Simulation summary

r2SCAN+D3(BJ) run on C3IN [P21/m], at 6 GPa (remark: without LO-TO splitting) finished: ω_max(Γ) = 2301 1/cm
HSE06 run on OsCsF6 [R-3m], under +1.2% shear between [1-100] and [11-20] (remark: without LO-TO splitting) finished: ω_max(Γ) = 693 1/cm
PBEsol run on Sc2SrBaSe6 [Cm], using the BaSrSc2Te6 cell parameters (remark: without LO-TO splitting) finished: ω_max(Γ) = 243 1/cm
HSE06 run on GaAl4NAs4 [I-4] (remark: without LO-TO splitting) finished: ω_max(Γ) = 583 1/cm
SevenNet-0 (machine-learned potential) run on PtFe [P4/nmm] (remark: doubtful: it relaxed to a cell whose proportions differ from the given one's by over 8%; without LO-TO splitting) finished: ω_max(Γ) = 410 1/cm
PBEsol run on cubic diamond (C), -1.2% [111] uniaxial strain (remark: without LO-TO splitting) finished: ω_max(Γ) = 1342 1/cm; vs experiment: unstrained C (diamond, Fd-3m): highest zone-centre phonon 1332 cm⁻¹ (single crystal, T2g, Raman)
HSE06 run on HgZn3S4 [Cm], at 1.5 GPa (remark: without LO-TO splitting) finished: ω_max(Γ) = 338 1/cm
PBEsol run on Ga5PAs4 [Imm2] (remark: without LO-TO splitting) finished: ω_max(Γ) = 353 1/cm
PBEsol run on InAl2As2Bi [P3m1], using the InAl2As2Sb cell parameters (remark: without LO-TO splitting) finished: ω_max(Γ) = 363 1/cm
r2SCAN run on Hg2Sn2As3Sb [C2] (remark: without LO-TO splitting) finished: ω_max(Γ) = 219 1/cm
MACE-MPA-0 (machine-learned potential) run on InNiIrSc [F-43m] (remark: without LO-TO splitting) finished: ω_max(Γ) = 204 1/cm
PBEsol run on AlN [F-43m], +0.75% [111] uniaxial strain (remark: without LO-TO splitting) finished: ω_max(Γ) = 649 1/cm; vs experiment: AlN (F-43m): highest zone-centre phonon 646 cm⁻¹ (film, infrared spectroscopic ellipsometry)
PET-OMat-S (machine-learned potential) run on Rb2TeCl2Br4 [I4/m] (remark: without LO-TO splitting) finished: ω_max(Γ) = 243 1/cm
PET-OMAD-S (machine-learned potential) run on Al5InN6 [R3] (remark: without LO-TO splitting) finished: ω_max(Γ) = 734 1/cm
r2SCAN run on Na2AuH5 [I4mm] (remark: without LO-TO splitting) finished: ω_max(Γ) = 2084 1/cm
r2SCAN run on SnAu2Sb [R-3m] (remark: without LO-TO splitting) finished: ω_max(Γ) = 115 1/cm
r2SCAN run on In2WAsO8 [Cmmm], using the WIn2SbO8 cell parameters (remark: without LO-TO splitting) finished: ω_max(Γ) = 790 1/cm
PET-OMat-S (machine-learned potential) run on InPtTiLi [F-43m] (remark: without LO-TO splitting) finished: ω_max(Γ) = 374 1/cm
PET-MAD-S 1.6 (machine-learned potential) run on Be2HgSnTe4 [P3m1] (remark: without LO-TO splitting) finished: ω_max(Γ) = 434 1/cm
PBEsol run on In3SbTe2 [Immm], at 0.5 GPa (remark: without LO-TO splitting) finished: ω_max(Γ) = 132 1/cm
SOGGA run on Sn2GeSi [P-4m2] (remark: without LO-TO splitting) finished: ω_max(Γ) = 333 1/cm
r2SCAN run on Ruddlesden-Popper Ba2SnO4 [I4/mmm], -0.8% biaxial strain in the (001) plane (remark: without LO-TO splitting) finished: ω_max(Γ) = 635 1/cm
PET-OMat-S (machine-learned potential) run on Ga3NiHf2 [R-3m] (remark: without LO-TO splitting) finished: ω_max(Γ) = 298 1/cm
PET-OMat-S+D3(BJ) (machine-learned potential) run on Ga4CdP4Se [R3m], using the CdGa4As4Se cell parameters (remark: without LO-TO splitting) finished: ω_max(Γ) = 333 1/cm